compound & symmetry & system & method & remark & result & expt. \\
\hline
rock-salt CdS & Fm-3m & - & PBE & - & crystal density 5.811 g/cc; mean NN distance 2.743 Å; unit-cell parameter a 5.487 Å; closest interatomic contact involving cadmium 2.743 Å & a = 5.464 Å (powder); CdS (hexagonal, P63mc): density = 4.826 g/cm³ (single crystal, 298 K) \\
β-Ag$_{2}$Te & - & (010) biaxial strain, ε = +0.8% & PBE & - & strain-induced change in total energy 0.823 meV atom⁻¹; average in-plane stress (tensile positive) 0.709 GPa & - \\
rock-salt LiBr & Fm-3m & - & PBEsol & without LO-TO splitting & highest phonon wavenumber at q = 0 (without LO–TO splitting) 180 cm-1 & LiBr (Fm-3m): highest zone-centre phonon = 171 cm⁻¹ (film, 295 K, far-infrared transmission minimum) \\
trigonal In$_{3}$PAs$_{2}$ & P3m1 & P3m1 atomic arrangement with 33% mixed pairs & GFN1-xTB (tight binding) & - & volume 27.5 Å3/atom & - \\